First-principles data

We ran r²SCAN+U on CdNiF5 (C2/c) and found that its computed band gap E_g is 1.17 eV.
We ran GW (G0W0 from r²SCAN) on Ba2AsBr (R-3m) (start: r²SCAN) and found that its computed band gap E_g is 2.27 eV.
We ran HSEsol on vacancy-ordered double perovskite cesium hexabromotellurate(IV) (Fm-3m) and found that its ΔH_f is -1.18 eV per atom.
We ran GGA-PBEsol on K4(CO3)(O2) (P-1) and found that its volume per atom is 17.9 Å³ per atom.
When (SO2)(SOF2) (P-1) is calculated with r²SCAN+D4, the ΔH_f is -1.37 eV per atom.
When InPaO4 (C2/c) (gap: HSE06, wavelength: 589, thickness: 500) is calculated with r²SCAN+rVV10 with independent particles and HSE06's gap, at long wavelengths, the index of refraction n(λ → ∞) at the independent-particle level is 2.17 and the long-wavelength birefringence in the independent-particle approximation is 0.053.
We ran HSE on LiLa2NbO6 (P21/c) and found that its computed band gap E_g is 5.09 eV.
When Pb2MgF6 (lead magnesium fluoride) (P21/c) is calculated with HSE, the computed band gap E_g is 6.06 eV.
We ran PBEsol+DMFT at 600 K with no U on the anions on MnB2O4 (I-4) (double counting: following, kelvin: 600) and found that its magnetic-ion contribution to the states at the poorer edge of the DMFT gap (0 if there is no gap or a wide band sets it) is 0.0 %.
We ran r²SCAN on double perovskite Ba2LuOsO6 and found that its theoretical density is 8.55 g/cm3, its E_hull (compound itself excluded from the hull) is -90 meV/atom and its atomisation energy per atom is 6.14 eV per atom.
When orthorhombic lithium gallium disulfide (ion: Li, by: vacancy) is calculated with the learned potential PET-MAD (on structures that it relaxed and DFT didn't), the Li vacancy migration barrier from a machine-learned potential is 0.36 eV and the 3D percolation barrier for lithium vacancy hopping, computed with a machine-learning force field (MLFF) is 0.62 eV.
When intermetallic Li2RhAl (F-43m) is calculated with GGA-PBE, the theoretical density is 4.43 g/cm3, the E_hull (compound itself excluded from the hull) is 56 meV/atom, the atomisation energy per atom is 3.58 eV per atom and the total DOS at the Fermi energy is 0.33 per eV per atom.
When RbGaS3 (P21/c) is calculated with r²SCAN, the theoretical density is 2.95 g/cm3, the E_hull (compound itself excluded from the hull) is 39 meV/atom and the atomisation energy per atom is 3.45 eV per atom.
We ran r²SCAN on RbCuO (rubidium copper oxide) (I41/amd) and found that its volume per atom is 23.9 Å³ per atom. In the lab, RbCuO (I4/m) shows a volume of 22.12 Å³/atom (diffraction).
When AgNiF4 (silver nickel fluoride) (P21/c) is calculated with HSE, the computed band gap E_g is 2.37 eV.
We ran r²SCAN on KCo2S3 (potassium cobalt sulfide) (Cmcm) and found that its maximum local moment m_max is 2.11 Bohr magnetons, its magnetization is 0.00 T, its magnitude of the spin polarization at the Fermi level is 0.0 % and its energy by which FM order is favored over the best competing order is -94 meV per magnetic atom.